First-principles data

Compound; Symmetry; System; Functional; Remark; Result; experiment
indium aluminum oxide InAlO3; I4/mcm; -; HSE06@PBE; -; calculated min. direct gap 1.954 eV; -
PbGe; F-43m; -; rSCAN; without LO-TO splitting; highest Γ-point phonon frequency 184 cm-1; -
tungsten selenide WSe3; P6/mmm; -; revTPSS; doubtful: it includes the strain energy of another functional's geometry; energy difference ΔE with respect to the P4/ncc phase 261.1 meV/atom; -
lanthanum tantalum oxide LaTaO4; P2/c; uniaxial [001] strain of +1%, laterally clamped; BLYP; -; calculated min. direct gap 4.249 eV; -
ordered SrZr0.5Ti0.5O3; Pmm2; -; PBE; -; volume per atom 13.6 Å³ per atom; -
10H-ZnS; -; initial symmetry P63mc, configuration 1; TASK; -; calculated min. direct gap 3.930 eV; ZnS (sphalerite, F-43m): band gap = 3.54 eV (298 K)
lithium niobium bismuth oxide Li2NbBiO6; R3; +1% [0001] uniaxial strain; LAK; -; calculated min. direct gap 2.227 eV; -
2H-GaSb; -; -; PET-OMAD-S (machine-learned potential); -; B0 48 GPa; GaSb (F-43m): bulk modulus = 57 GPa
Al2GaSbAs2; Immm; at 2 GPa; SevenNet-0 (machine-learned potential); -; volume per atom 20.1 Å³ per atom; -
cesium lead oxide Cs2PbO3; Cmcm; -; PBEsol; -; "unit-cell parameter a 11.27 angstrom; unit cell dimension b 7.758 angstrom; c 6.075 angstrom; density 6.515 g/cm^3; average nearest-neighbour interatomic distance 2.383 angstrom; smallest first-neighbour distance of lead 2.044 angstrom"; -
cubic SrTiO3; Pm-3m; +1.5% biaxial strain in the (001) plane; LDA; doubtful; reciprocal of the direction-averaged inverse hole effective mass 1.121 m_0; -
potassium vanadium oxide KV8O13; P1; -; PBE+U; -; net spin moment 0.04 Bohr magnetons per atom; -
copper cadmium tungsten oxide Cu2CdWO4; I4mm; -; r2SCAN; -; enthalpy of formation -0.94 eV atom⁻¹; -
barium zinc fluoride BaZnF4; R-3m; at a pressure of 5 GPa; GLLB-SC; -; calculated energy gap 7.74 eV; -
SnO; Pmn21; -; r2SCAN+rVV10; doubtful: it includes the strain energy of another functional's geometry; energy difference ΔE with respect to the Cmc21 phase -51.62 meV/atom; -
ilmenite-type LiTaO3; R-3; -; r2SCAN; -; calculated energy gap 5.00 eV; LiTaO3 (R3c): band gap = 4.7 eV